AuPt2 in P-3m1 was studied in PET-OMAD-S (machine-learned potential), where its volume equals 16 Å^3/atom.
Within rVV10, MnCd2I5Cl in Cm ([100] axis strained uniaxially by +1.5%) is found to have a lowest optical phonon frequency at Γ (imaginary shown as negative) of 31.24 cm-1.
Within OFR2, ScIrCoIn in F-43m is found to have a volume of 16 Å^3/atom.
Sn2ZnY in P4/nmm (biaxially strained by -0.5% in the (001) plane) was studied in DFT (PBEsol), where its volume equals 22 Å^3/atom.
Within r2SCAN meta-GGA, PtIrGe in F-43m is found to have a volume of 16 Å^3/atom.
Within DFT-LDA, GaScN2 in P4mm (using the ScAlN2 cell parameters) is found to have a calculated band gap of 0.2 eV.
Within HSE06 hybrid DFT, AlCo2Ge2 in P-3m1 (biaxially strained by -1% in the (0001) plane) is found to have a calculated band gap of 0.0 eV.
Within AM05, GaInPSb in Pmn2_1 (using the InGaAsSb cell parameters) is found to have a calculated band gap of 0.0 eV.
Within r2SCAN meta-GGA, SnInAu in Ima2 is found to have a ρ_calc of 10.42 g cm⁻³, a mean NN distance of 2.957 Å, an a of 5.977 Å, a length of lattice vector b of 6.781 Å, a c-axis length of 6.769 Å and a mean distance d_avg of the 10 nearest atoms from the Au site of 2.966 Å.
Al3W8C in P422 was studied in BEEF-vdW, where its E_form equals 0.3 eV atom⁻¹.
AgZrGe2 in P4/nmm was studied in DFT (PBEsol), where its volume equals 18 Å^3/atom.
Within DFT (PBEsol), MgCd3S2Te2 in Fmm2 (remark: without LO-TO splitting) is found to have a highest-frequency Γ mode without LO–TO splitting of 317 cm-1.
Within HSE06 hybrid DFT, Cu3Mo in P4/mmm (remark: doubtful: it includes the strain energy of another functional's geometry) is found to have an E_form of 0.2 eV atom⁻¹.
Cd5Hg3Se4Te4 in R3m was studied in Stillinger-Weber (force field), where its Hill-averaged shear modulus GH equals 20.76 GPa, its Young's modulus (Voigt–Reuss–Hill average) equals 54.28 GPa, its elastic stiffness constant C11 equals 76.94 GPa, its elastic stiffness constant C12 equals 33.30 GPa, its elastic stiffness constant C13 equals 30.56 GPa and its elastic stiffness constant C33 equals 80.29 GPa.
Within BEEF-vdW, Al5AgNbTi in P4/mmm is found to have a DOS within ~0.2 eV of EF of 0.765 states/eV per atom.
Within PET-OMat-S (machine-learned potential), zinc cyanamide (ZnCN2) in I-42d is found to have a volume of 14 Å^3/atom. Measurements on ZnCN2 (I-42d) find a volume of 13.16 Å³/atom (293 K, diffraction).
PdSi2 in Pnnm was studied in r2SCAN meta-GGA, where its volume equals 16 Å^3/atom.
Within PET-OMat-S (machine-learned potential), AlN in R3m (+0.8% uniaxial strain along [0001]) is found to have an average κL at 300 K of 189.3 W/m·K, a lattice contribution to the thermal conductivity normal to the c axis at 300 K of 212.2 W/m·K and a mean phonon thermal conductivity κph at 300 K, excluding phonon-isotope scattering of 189.5 W/m·K. In the lab, unstrained AlN (P63mc) shows a thermal conductivity of 285 W/(m K) (295 K). In the lab, unstrained AlN (hexagonal, P63mc) shows a thermal conductivity of 285 W/(m K).
Ca2OS in R-3m was studied in DFT (PBEsol), where its harmonic average of the effective mass of holes over crystal directions equals 0.583 m_0, its Hill-averaged shear modulus GH equals 49.37 GPa, its Young's modulus (Voigt–Reuss–Hill average) equals 122.9 GPa, its elastic stiffness constant C11 equals 136.2 GPa and its elastic stiffness constant C12 equals 55.77 GPa.
Al2InLaN4 in I-4 was studied in HSE06 hybrid DFT, where its calculated band gap equals 2.1 eV.
Within PET-OMat-S (machine-learned potential), W2TaZrSi2 in Fmm2 is found to have a volume of 16 Å^3/atom.
zinc metasilicate ilmenite was studied in DFT-LDA, where its E_form equals -2.7 eV atom⁻¹. Experimentally, ZnSiO3 (phase not stated) has a formation enthalpy of -1263 kJ/mol, or -2.6171 eV/atom (298 K).
Within DFT (PBEsol), AlGaAu2Se4 in I-42m is found to have a volume of 24 Å^3/atom.
Within r2SCAN meta-GGA, Mo2ZrTiSi2 in I4mm is found to have an E_form of -0.6 eV atom⁻¹.